{"compound": "orthorhombic InGaBSb3(100) surface", "space_group": "Imm2, No. 44", "system": "4.1 Å slab", "method": "HSE06", "calculated energy band gap [eV]": 0.87}
{"compound": "cubic ScZrRuFe(110) surface", "space_group": "F-43m, No. 216", "system": "8.9 Å slab", "method": "HSE06", "calculated energy band gap [eV]": 0.00}
{"compound": "rhombohedral Sr2AsI(11-20) surface", "space_group": "R-3m, No. 166", "system": "9.1 Å slab", "method": "PBEsol", "calculated energy band gap [eV]": 1.12}
{"compound": "ScCuSnS3", "space_group": "Cmc21", "method": "HSE06", "calculated energy band gap [eV]": 2.00}
{"compound": "trigonal PoSbBr", "space_group": "P3m1, No. 156", "system": "free-standing 2D crystal, 4-layer slab", "method": "r2SCAN+D3(BJ)", "calculated energy band gap [eV]": 0.00}
{"compound": "orthorhombic Cs2KRbMg2Cd2Sb4", "space_group": "Fmm2, No. 42", "method": "DSH", "calculated energy band gap [eV]": 1.10}
{"compound": "monoclinic VPt4Pd2(110) surface", "space_group": "C2/m, No. 12", "system": "10.5 Å slab", "method": "HSE06", "calculated energy band gap [eV]": 0.00}
{"compound": "tetragonal SrPd2Au4(100) surface", "space_group": "I4/mmm, No. 139", "system": "10.4 Å slab", "method": "HSE06", "calculated energy band gap [eV]": 0.00}
{"compound": "rhombohedral TaIr3(0001) surface", "space_group": "R-3m, No. 166", "system": "11.1 Å slab", "method": "HSE06", "calculated energy band gap [eV]": 0.00}
{"compound": "orthorhombic Mg2Cd5HgS8", "space_group": "Fmm2, No. 42", "method": "HSE06", "calculated energy band gap [eV]": 2.29}
{"compound": "Cu3GeO4", "system": "thin film exposing the (010) face, ~11 Å thick, indexed on the ordered crystal's axes, outermost O replaced by Se", "method": "HSE12s", "calculated energy band gap [eV]": 0.00}
{"compound": "tetragonal rubidium calcium trichloride", "space_group": "P4/mbm, No. 127", "method": "mTASK", "calculated energy band gap [eV]": 8.31}
{"compound": "tetragonal Pd3AuZn4", "space_group": "P4/mmm, No. 123", "method": "r2SCAN+SOC", "calculated energy band gap [eV]": 0.00}
{"compound": "orthorhombic InAlN2", "space_group": "Pna2_1, No. 33", "method": "TASK", "calculated energy band gap [eV]": 2.72, "experimental value": "Al0.5In0.5N (alloy, wurtzite, P63mc): optical gap = 2.56 eV (film, sputtered on sapphire, degenerate n-type 10^20-10^21 cm-3, Burstein-Moss shifted)"}
{"compound": "rhombohedral Cd2Zn2Se3Te", "space_group": "R3m, No. 160", "method": "HISS+SOC", "calculated energy band gap [eV]": 1.36}
{"compound": "orthorhombic SrIrIn2Ga2(001) surface", "space_group": "Pmma, No. 51", "system": "21.8 Å slab", "method": "r2SCAN", "calculated energy band gap [eV]": 0.00}
{"compound": "tetragonal SrPt2ZnGe", "space_group": "I-4m2, No. 119", "method": "HSE06", "calculated energy band gap [eV]": 0.00}
{"compound": "Rh2CoNi5Ag4", "space_group": "P1", "method": "HSE12s", "calculated energy band gap [eV]": 0.00}
{"compound": "cubic AuInSb(110) surface", "space_group": "F-43m, No. 216", "system": "7.1 Å slab", "method": "r2SCAN+SOC", "calculated energy band gap [eV]": 0.00}
{"compound": "tetragonal Y4Ge2N", "space_group": "I4/mmm, No. 139", "method": "r2SCAN+rVV10", "calculated energy band gap [eV]": 0.00}
{"compound": "rhombohedral AgCu8(10-11) surface", "space_group": "R-3, No. 148", "system": "15.1 Å slab", "method": "PBEsol", "calculated energy band gap [eV]": 0.00}
{"compound": "cubic TiNbMnRu(110) surface", "space_group": "F-43m, No. 216", "system": "4.3 Å slab", "method": "r2SCAN", "remark": "doubtful", "calculated energy band gap [eV]": 0.00}
{"compound": "cubic PtPdCu2(110) surface", "space_group": "Fm-3m, No. 225", "system": "6.3 Å slab", "method": "HSE06", "calculated energy band gap [eV]": 0.00}
{"compound": "BaPtGa", "space_group": "P4/nmm", "system": "(100) surface, 9.3 Å film", "method": "HSE12s", "calculated energy band gap [eV]": 0.00}
{"compound": "orthorhombic Mg2PtPd3", "space_group": "Cmmm, No. 65", "method": "HSEsol", "calculated energy band gap [eV]": 0.00}
{"compound": "HfMo2Ga2", "space_group": "P4/mbm", "method": "PBEsol+DMFT", "calculated energy band gap [eV]": 0.00}
{"compound": "triclinic Cs3RbSe12", "space_group": "P1, No. 1", "method": "HSE06", "calculated energy band gap [eV]": 1.98}
{"compound": "HgZnSe2", "system": "thin film exposing the (100) face, ~11 Å thick ({10-10} of the parent hexagonal lattice), outermost Se replaced by Te", "method": "PBEsol", "calculated energy band gap [eV]": 0.47}
{"compound": "orthorhombic Fe4Si7Ge", "space_group": "Imm2, No. 44", "method": "HSE06", "calculated energy band gap [eV]": 0.97}
{"compound": "BaNiGa2", "space_group": "P21/m", "method": "r2SCAN+rVV10", "calculated energy band gap [eV]": 0.00}
{"compound": "monoclinic nickel tungsten oxide(010) surface", "space_group": "P2_1/c, No. 14", "system": "9.3 Å slab", "method": "PBEsol", "calculated energy band gap [eV]": 0.46, "experimental value": "bulk NiWO4 (monoclinic wolframite, P2/c): band gap = 3.0 eV (powder, 300 K, optical absorption)"}
{"compound": "trigonal V2W7(10-10) surface", "space_group": "P-3m1, No. 164", "system": "15.2 Å slab", "method": "HSE06", "calculated energy band gap [eV]": 0.00}